First-principles data

DFT-HSE06 predicts that Cs3Ag2I (P4/mmm) has a volume of 49.0 Å^3/atom. rVV10 predicts that Co$_{2}$Ga$_{2}$Se$_{5}$ (No. 164) has a volume of 21.5 Å^3/atom. AM05 gives AlB2-type HfB$_{2}$ (No. 191) (+1% uniaxial strain along [0001]) a volume of 9.8 Å^3/atom. When unstrained HfB2 (P6/mmm) is measured, the volume is 9.90 Å³/atom (diffraction). PET-OMAD-S (machine-learned potential) predicts that Rb$_{2}$CaPbBr$_{6}$ (No. 225) has a volume of 38.1 Å^3/atom. DFT-PBEsol gives Co$_{2}$Sn$_{3}$ (No. 194) a volume of 18.0 Å^3/atom. rev-vdW-DF2 gives SnMo3S2Se6 (P3m1) a volume of 20.9 Å^3/atom. DFT-PBEsol gives Ga$_{2}$Se$_{2}$Te (No. 109) (+1.5% biaxial strain in the (001) plane) a volume of 28.8 Å^3/atom. Measurements on unstrained Ga2Se2Te (I41md) find a volume of 28.26 Å³/atom (diffraction). PET-OMat-S (machine-learned potential) gives Pb$_{3}$S$_{2}$Te (No. 12) (Immm order) a volume of 29.9 Å^3/atom. DFT-r2SCAN predicts that V2WC2 (Cmc21) has a volume of 10.3 Å^3/atom. DFT-HSE06 predicts that Ti2MoCN2 (I4mm) (at 8 GPa) has a volume of 9.5 Å^3/atom. PET-MAD-S 1.6+D3(BJ) (machine-learned potential) gives C13H10N4O5 (C2) (at 1.5 GPa) a volume of 8.9 Å^3/atom. As measured, C13H10N4O5 (C2) at ambient pressure has a volume of 9.89 Å³/atom (120 K, diffraction). PBEsol0 gives Al$_{6}$AsN$_{5}$ (No. 157) a volume of 11.7 Å^3/atom.